Simulation summary

According to PET-OMat-S (machine-learned potential), P2MnFeO6 (R3m, #160) has a volume of 16.8 Å³ per atom.

According to DFT-LDA, ordered GaP0.25As0.75 (I-42m, #121) has a calculated band gap of 0.77 eV. Experiment gives GaP0.25As0.75 (alloy, F-43m) a band gap of 1.72 eV (film, photoluminescence).

At the GGA-PBEsol level, tetragonal Ru2Sr3O7 (-3.6% uniaxial strain along [001]) shows a mean transverse strain of 1.090 %.

At the PW91 level, a sheet of WTiMoS6 (+1% uniaxial strain in its plane, at right angles to a shortest lattice vector) shows a calculated band gap of 0.28 eV.

At the GGA-PBE level, AlN (F-43m, #216) (-1.6% biaxial strain in the (110) plane) (remark: without LO-TO splitting) shows a top optical phonon of 668 cm⁻¹. Experimentally, AlN (F-43m) has a highest zone-centre phonon of 646 cm⁻¹ (film, infrared spectroscopic ellipsometry).

At the RPBE level, Ti3MoGe4 (R3, #146) shows a density of states within about 0.2 eV of the Fermi level of 0.764 states/eV per atom.

According to HSE06@PBE, CsP4F13 (I-4) (-0.75% uniaxial strain along [001]) has a calculated smallest direct gap of 6.374 eV.

According to PBE0@PBE, a 2D form of ordered AlTe0.25Se0.5S0.25 (+2% uniaxial strain in its plane, at right angles to a shortest lattice vector) has a calculated smallest direct gap of 2.946 eV.

At the HSE06@PBE level, ordered K3Ta0.5Nb0.5O8 (C2, #5) (-3% biaxial strain in the (001) plane, other dimensions held) shows a calculated band gap of 5.25 eV.

According to PET-MAD-S 1.6 (machine-learned potential), Zn2MgPAs (P3m1, #156) has a volume of 18.2 Å³ per atom.

At the CHGNet 0.3.0 (machine-learned potential) level, Mo2NbVO10 (P4mm, #99) (remark: doubtful: it relaxed to a cell whose proportions differ from the given one's by over 8%) shows a bulk modulus of 59 GPa.

At the PET-MAD-S 1.6 (machine-learned potential) level, ordered Ga0.75Al0.25P (P3m1, #156) shows a volume of 20.3 Å³ per atom.

At the GGA-PBE level, TaAgO3 (C2/c, #15) shows a density of 6.482 g/cm³, a mean distance to the nearest neighbour of 1.936 Å, a lattice constant a of 10.93 Å, a lattice constant b of 10.93 Å, a lattice constant c of 6.614 Å and a β of the conventional cell of 119.2 °. When TaAgO3 (perovskite type) is measured, the density is 9.244 g/cm³ (X-ray cell volume).

According to GGA-PBE, HfPbO3 (Pbam, #55) (+1% uniaxial strain along [010], other dimensions held) has a mean distance to the nearest neighbour of 2.166 Å, a shortest distance from Hf to its first shell of neighbours of 2.049 Å and a longest distance from Hf to its first shell of neighbours of 2.193 Å.

At the GGA-PBEsol level, ScGeSe2I (I-4m2) (-1.6% biaxial strain in the (001) plane) shows a strain normal to the (001) plane of 1.107 %.

At the LDA+U level, H4CoO2BrCl (Cm, #8) (spins alternating (001) planes) (remark: doubtful) shows a volume of 12.9 Å³ per atom.

At the GGA-PBEsol level, Hf3TiC4 (Pmmm) shows a density of states within about 0.2 eV of the Fermi level of 0.145 states/eV per atom.

At the MACE-MPA-0 (machine-learned potential) level, ordered BaHg0.5Zn0.5O2 (P4/mmm, #123) (remark: without LO-TO splitting) shows a top optical phonon of 596 cm⁻¹.

According to PET-OMat-S (machine-learned potential), BiPSe4 (Cm, #8) has an energy of formation of 0.00 eV per atom.

At the SevenNet-0+D3(BJ) (machine-learned potential) level, ordered Hf0.25Zr0.75S2 (I-42m, #121) (remark: without LO-TO splitting) shows a top optical phonon of 335 cm⁻¹.

According to GGA-PBEsol, NaNbS2 (P63/mmc) has a hole mass (harmonic mean over directions) of 0.648 m_e.

According to SevenNet-l3i5 (machine-learned potential), PbSn6Si3 (Cm, #8) (-4.5% uniaxial strain along [100], other dimensions held) has an energy relative to the unstrained cell of 14.08 meV/atom and a uniaxial stress, positive in tension of -3.232 GPa.

According to GGA-PBEsol, zinc blende Si0.5Ge0.5 (F-43m, #216) has a lattice constant a of 5.539 Å, a density of 3.937 g/cm³, a mean distance to the nearest neighbour of 2.398 Å, a shortest distance from Ge to its first shell of neighbours of 2.398 Å and a longest distance from Ge to its first shell of neighbours of 2.398 Å.

At the GGA-PBEsol level, Ni5Pt4Fe3 (Pmmm, #47) (+1.2% uniaxial strain along [001]) shows a lattice constant a of 3.613 Å, a lattice constant b of 3.680 Å, a lattice constant c of 11.18 Å, a density of 13.87 g/cm³, a mean distance to the nearest neighbour of 2.560 Å and a shortest distance from Pt to its first shell of neighbours of 2.553 Å.